Measurements on C20H14N4 (P-1) at ambient pressure find a volume of 10.10 Å³/atom (150 K, diffraction). We ran HSE06+D3 on C20H14N4 (P-1) (at 1.5 GPa) and found that its volume per atom is 8.9 Å³/atom.
When FePt2 (I4_1/amd) is calculated with r2SCAN (remark: not the ground state; doubtful: it includes the strain energy of another functional's geometry), the formation energy per atom is -0.25 eV atom⁻¹.
When ScNbF8 (Amm2) is calculated with WC (remark: doubtful: it includes the strain energy of another functional's geometry), the formation energy per atom is -3.36 eV atom⁻¹.
We ran PBEsol on Hf2O8TiZr (C2/m) (+0.5% isotropic strain within the (001) plane) and found that its volume per atom is 12.0 Å³/atom.
When La2PbHfO6 (R3) is calculated with HSE06+BSE (remark: doubtful), the EB of the lowest-lying direct exciton is 0.521 eV, the lowest bright exciton energy is 3.724 eV, the threshold energy for strong absorption (10 per micrometer) is 3.648 eV, the optical reflectance for 589 nm light is 14.84 % and the refractive index n (λ = 589 nm) is 2.253.
When GeMgPb2Te4 (Cmmm) is calculated with HSE06, the theoretical smallest direct gap is 1.057 eV.
When ordered Pd4Te0.5Se0.5 (C2) (+2% isotropic strain within the (001) plane) is calculated with r2SCAN, the longest Se–neighbour distance in the first coordination sphere is 2.593 Å and the lattice strain Δd/d0 of the (001) planes is -3.079 %.
When C14H10N2 (P21/c) at ambient pressure is measured, the volume is 9.51 Å³/atom (296 K, diffraction). When C14H10N2 (P2_1/c) (P = 0.5 GPa) is calculated with HSE06+D3(BJ), the volume per atom is 8.8 Å³/atom.
We ran MACE-MPA-0 (machine-learned potential) on AgAlCo2 (P4/mmm) and found that its lowest zone-center optical phonon frequency (negative if imaginary) is 30.61 cm^-1.
We ran PBEsol on AgGaS2 (P3m1) (-1.5% uniaxial strain along [11-20]) (remark: doubtful) and found that its hole eff. mass (directional harmonic avg.) is 0.540 m0.
When ErGa4LuNi2 (Amm2) is calculated with MACE-MPA-0 (machine-learned potential), the lowest zone-center optical phonon frequency (negative if imaginary) is 78.76 cm^-1.
We ran LAK on NiAs-type NbS (P63/mmc) and found that its theoretical VBM–CBM gap is 0.00 eV.
We ran PBEsol on FeGaMnW (F-43m) and found that its electronic DOS in a window of about ±0.2 eV centered on the Fermi energy is 0.156 states/eV per atom, its Fermi velocity averaged over the Fermi surface is 3.082 10⁵ m/s, its Hill shear modulus is 135.1 GPa, its E_Hill is 347.6 GPa, its elastic stiffness constant C11 is 429.8 GPa and its elastic stiffness constant C12 is 192.7 GPa.
We ran r2SCAN on CaMgYTaO6 (F-43m) and found that its theoretical VBM–CBM gap is 3.71 eV.
We ran r2SCAN on Na2SrSe2 (P-3m1) and found that its theoretical VBM–CBM gap is 3.02 eV.
When BiInTe3 (R3m) is calculated with r2SCAN+D3(BJ), the formation energy per atom is -0.32 eV atom⁻¹.
When Al5Rh6Ti (Cmmm) is calculated with PBEsol, the electronic DOS in a window of about ±0.4 eV centered on the Fermi energy is 0.494 states/eV per atom.
When Al3Pu (Pm-3m) (+3% isotropic strain within the (001) plane) is calculated with HSE06 (remark: doubtful: the result may have an error that comes from the set-up or the analysis), the largest single-site spin moment (m_max) is 5.085 μ_B.
When ordered Cd0.5Zn0.5Te (Pna2_1) is calculated with PBEsol, the theoretical VBM–CBM gap is 0.93 eV.
When NTiY3 (Pm-3m) is calculated with LDA (remark: doubtful), the electronic DOS in a window of about ±0.2 eV centered on the Fermi energy is 1.375 states/eV per atom and the largest single-site spin moment (m_max) is 1.075 μ_B.
We ran PET-MAD-S 1.6 (machine-learned potential) on CuGaSTe (Cc) and found that its lowest zone-center optical phonon frequency (negative if imaginary) is 66.37 cm^-1.
We ran r2SCAN on CCr2PtW (P4/mmm) (+1% isotropic strain within the (001) plane) and found that its a-axis length is 3.983 Å, its c lattice constant is 4.066 Å, its theoretical density is 12.74 g/cm3, its avg. NN distance rNN is 2.165 Å, its minimum first-shell distance around C is 1.991 Å and its longest C–neighbour distance in the first coordination sphere is 2.033 Å.
We ran r2SCAN-L on Al2Pd (Fm-3m) (-1.5% isotropic strain within the (110) plane) and found that its volume per atom is 17.0 Å³/atom.
When AuBe5-type Ni5U (+1% isotropic strain within the (001) plane) is calculated with B3LYP+SOC, the E_strain is 1.725 meV/atom and the mean in-plane normal stress in the tension-positive convention is 2.131 GPa.